Calculated properties

[rev-vdW-DF2] Na2Ga2S3Se (No. 160): ΔHf = -0.28 eV atom⁻¹
[MACE-MPA-0 (machine-learned potential)] bcc Fe (No. 229), +3% (110) biaxial strain: volume per atom = 12.3 Å³/atom; vs lab value: unstrained Fe (Im-3m): volume 11.76 Å³/atom (298 K, diffraction)
[DFT-HSE06] RbFeGaF6 (No. 149), sheared by +3.6% between the [0001] and [1-100] axes (remark: doubtful: the cells may differ in a second way, such as a distortion that only some of them made, so their differences needn't come from the stated change): strain energy per atom = 0.735 meV/atom
[DFT-PBEsol] ScAgCd2 (No. 225): C44 = 63.11 GPa, isotropic Poisson ratio (VRH) = 0.353
[DFT-HSE06] HfZrTiSiS8 (I-4): computed band gap = 1.29 eV
[PET-OMat-S (machine-learned potential)] Sr2Nb2O7 (Cmc21), -2.4% uniaxial strain along [001]: volume per atom = 14.3 Å³/atom; vs lab value: unstrained Sr2Nb2O7 (Cmc21): volume 13.58 Å³/atom (diffraction)
[PET-OMat-S (machine-learned potential)] Mg2ScCd (I4/mmm): G_VRH = 22.28 GPa, VRH-averaged elastic modulus E = 57.75 GPa, C11 = 98.47 GPa, C12 = 3.51 GPa, C13 = 42.13 GPa, C33 = 53.36 GPa
[r2SCAN+rVV10] HfSn2S5Se (Cm), at 0.5 GPa: first-shell Sn bond distance (max.) = 2.669 angstrom, dilatation ΔV/V = -1.751 %
[DFT-PBEsol] CuAgSbO3 (Pc): bulk modulus = 77 GPa
[DFT-PBEsol] Pd2CoSn4 (C2/m), +3% biaxial strain in the (001) plane: volume per atom = 19.8 Å³/atom
[rVV10] C2H8CoN2O4Te2 (No. 14), under 8 GPa (remark: doubtful): volume per atom = 10.4 Å³/atom
[vdW-DF3-opt2] TlCaSbBr6 (P312) (remark: doubtful): electron effective mass = 1.05 m_0
[HISS] Hg2BeTe3 (P-3m1): volume per atom = 24.8 Å³/atom
[DFT-PBEsol] Ce2Pt4ZnAl3 (P-4m2): spin polarization P close to the Fermi level = 37.60 %, maximum site-projected spin moment = 0.455 μ_B
[DFT-r2SCAN] PbSn2ZnS4 (No. 10): D_calc = 5.742 g/cm³, mean nearest-neighbour distance = 2.720 angstrom, a-axis lattice constant = 6.862 angstrom, unit-cell edge length b = 4.061 angstrom, cell length c = 6.999 angstrom, interaxial angle β in the conventional cell = 108.9 deg
[PBEsol+DMFT] Fe5BGe2 (No. 140): computed band gap = 0.00 eV
[MACE-MPA-0 (machine-learned potential)] TiCr2Co9 (P4/mmm): G_VRH = 107.8 GPa, VRH-averaged elastic modulus E = 272.7 GPa, C11 = 284.4 GPa, C12 = 139.2 GPa, C13 = 149.2 GPa, C33 = 293.7 GPa
[PET-OMat-S (machine-learned potential)] Sc2MnCuC (P4/mmm) (remark: not the ground state; without LO-TO splitting): highest optical phonon frequency at Γ = 760 cm^-1
[SevenNet-l3i5 (machine-learned potential)] W5Mo4Fe (No. 123): G_VRH = 62.68 GPa, VRH-averaged elastic modulus E = 174.2 GPa, C11 = 348.0 GPa, C12 = 225.0 GPa, C13 = 219.4 GPa, C33 = 348.0 GPa
[r2SCAN+D3(BJ)] C6H2Cl2O4 (No. 14), under 3 GPa: electron effective mass = 2.69 m_0
[BEEF-vdW] PdNb2S6 (No. 12), +2.4% (010) biaxial strain: average DOS within approximately ±0.2 eV of the Fermi level = 0.172 states/eV per atom
[MS2] antifluorite Mg2Ge (Fm-3m): volume per atom = 21.6 Å³/atom
[DFT-HSE06] MgCdSc3Ag (No. 139), (110)-plane biaxial strain: +2%, cell clamped out of plane: computed band gap = 0.00 eV
[MACE-MPA-0 (machine-learned potential)] Ir4Co (No. 166) (remark: without LO-TO splitting): highest optical phonon frequency at Γ = 225 cm^-1